hexagonal ReSSe (space group No. 187)
functional: PBE+D3(BJ)
volume per atom: 18 Å³/atom

orthorhombic Sn$_8$AuPd (space group No. 21), +0.8% uniaxial strain along [010]
functional: PET-MAD-S 1.6 (machine-learned potential)
volume per atom: 25 Å³/atom

C2Si3 (space group Imm2)
functional: LDA
volume per atom: 11 Å³/atom

trigonal SnInPd (space group No. 156)
functional: PET-OMat-S (machine-learned potential)
volume per atom: 22 Å³/atom

HfTeO4 (space group Cmmm)
functional: MACE-MPA-0 (machine-learned potential)
volume per atom: 14 Å³/atom

MnSeO4 (space group Cmcm), no spin
functional: PBE
volume per atom: 12 Å³/atom
experiment: MnSeO4 (Pnma): volume 13.39 Å³/atom (diffraction)

Y4GaSb (space group R-3m)
functional: PBEsol
volume per atom: 29 Å³/atom

tetragonal VBiPb$_2$O$_6$ (space group No. 123), at 12 GPa
functional: PBEsol
remark: not the ground state
volume per atom: 13 Å³/atom
experiment: VBiPb2O6 (Pc) at ambient pressure: volume 16.36 Å³/atom (diffraction)